According to DFT-PBE, Cu2Ta2P3Cl3 (space group Amm2) has an average volume per atom of 18 Å3/atom.

Experimentally, LuTaO4 (P2/c) at ambient pressure has a volume of 11.92 Å³/atom (diffraction). At the SevenNet-0 (machine-learned potential) level, LuTaO4 (space group P-4m2) (at 4.5 GPa) shows an average volume per atom of 11 Å3/atom.

As measured, HfIr3 (Pm-3m) has a volume of 15.13 Å³/atom (diffraction). At the vdW-DF-cx level, HfIr3 (space group Pm-3m) shows an average volume per atom of 15 Å3/atom.

According to DFT-PBEsol, In4GaP4As (space group Cm) (biaxially strained by +2% in the (001) plane) has an average volume per atom of 25 Å3/atom.

According to PET-OMAD-S (machine-learned potential), SnGe (space group P63mc) has an average volume per atom of 29 Å3/atom.

At the GFN1-xTB (tight binding) level, W2Mo2SSe7 (space group Pm) (biaxially strained by +4.5% in the (001) plane) shows an average volume per atom of 21 Å3/atom.

According to DFT (r2SCAN), CoPdNiSi6 (space group Imm2) (-0.8% uniaxial strain along [010]) has an average volume per atom of 14 Å3/atom.

As measured, Cu3VS4 (P-43m) has a volume of 19.59 Å³/atom (diffraction). At the DFT-PBEsol level, sulvanite Cu3VS4 (space group P-43m) shows an average volume per atom of 19 Å3/atom.

At the PET-MAD-S 1.6 (machine-learned potential) level, Pb2SSe (space group R-3m) shows an average volume per atom of 28 Å3/atom.

At the MACE-MPA-0+D3(BJ) (machine-learned potential) level, WMoS3Se (space group P3m1) (biaxially strained by -1% in the (0001) plane) shows an average volume per atom of 18 Å3/atom.

At the DFT-PBEsol level, WIr2Al (space group Fm-3m) shows an average volume per atom of 15 Å3/atom.

At the DFT-PBEsol level, MgCd4O5 (space group I-4m2) shows an average volume per atom of 15 Å3/atom.

At the GFN1-xTB (tight binding) level, CoNi3Si8 (space group Pmmm) (biaxially strained by +0.75% in the (001) plane) shows an average volume per atom of 15 Å3/atom.

According to DFT-PBE, In3Al2P5 (space group R3m) (biaxially strained by +2.4% in the (0001) plane) has an average volume per atom of 25 Å3/atom.

At the PET-OMAD-S (machine-learned potential) level, HfTiS4 (space group Cmmm) (biaxially strained by +4.5% in the (001) plane) shows an average volume per atom of 22 Å3/atom.

As measured, CdSe (P63mc) has a volume of 28.05 Å³/atom (diffraction). According to PBE+D3, wurtzite CdSe (space group P63mc) has an average volume per atom of 29 Å3/atom.

According to DFT-PBE, Hf3MoN2 (space group Amm2) has an average volume per atom of 15 Å3/atom.

According to SevenNet-0+D3(BJ) (machine-learned potential), CdI2-type HfSe2 (biaxially strained by +0.75% in the (0001) plane) has an average volume per atom of 24 Å3/atom.

Experiment gives Ag (P63/mmc) a volume of 18.04 Å³/atom (diffraction). According to PET-OMat-S (machine-learned potential), 4H-Ag (space group P6_3/mmc) has an average volume per atom of 18 Å3/atom.

Experimentally, unstrained NaNCO (R3m) has a volume of 13.93 Å³/atom (diffraction). At the DFT (LDA) level, NaNCO (space group R3m) (+1.6% [0001] uniaxial strain) shows an average volume per atom of 13 Å3/atom.

According to PET-OMAD-S (machine-learned potential), CsBiO2 (space group C2/c) has an average volume per atom of 24 Å3/atom.

According to GFN1-xTB (tight binding), Ga3AlP3As (space group Cm) (biaxially strained by +1.6% in the (001) plane) has an average volume per atom of 23 Å3/atom.

Measurements on Co (Fm-3m) find a volume of 11.13 Å³/atom (diffraction). At the SevenNet-0 (machine-learned potential) level, fcc Co shows an average volume per atom of 11 Å3/atom.

At the PET-OMAD-S (machine-learned potential) level, NbTi3C2Si2 (space group Pmm2) (-0.5% biaxial strain in the (010) plane) shows an average volume per atom of 13 Å3/atom.

According to PET-OMAD-S (machine-learned potential), TaW3GeSi7 (space group Cm) (+3% [010] uniaxial strain) has an average volume per atom of 14 Å3/atom.

Experiment gives unstrained GeO2 (P42/mnm) a volume of 9.26 Å³/atom (diffraction). According to DFT (LDA), rutile GeO2 (space group P4_2/mnm) (+2% [100] uniaxial strain) has an average volume per atom of 9 Å3/atom.

At the DFT-PBE level, AuMnAs (space group P4/nmm) (remark: not the ground state) shows an average volume per atom of 18 Å3/atom.

According to PBE+D3(BJ), RbKCl2 (space group P4/mmm) has an average volume per atom of 33 Å3/atom.

According to DFT-PBE, Cr2PtP (space group C2) has an average volume per atom of 13 Å3/atom.

Experiment gives CoFe (Pm-3m) a volume of 11.66 Å³/atom (diffraction). According to r²SCAN+rVV10, alpha′-CoFe has an average volume per atom of 11 Å3/atom.

Experiment gives SiO2 (P41212) at ambient pressure a volume of 14.35 Å³/atom (diffraction). At the Tersoff (force field) level, alpha-cristobalite SiO2 (space group P4_12_12) (pressurized to 4 GPa) shows an average volume per atom of 14 Å3/atom.

At the PET-OMAD-S+D3(BJ) (machine-learned potential) level, InGaSe2 (space group P-3m1) shows an average volume per atom of 25 Å3/atom.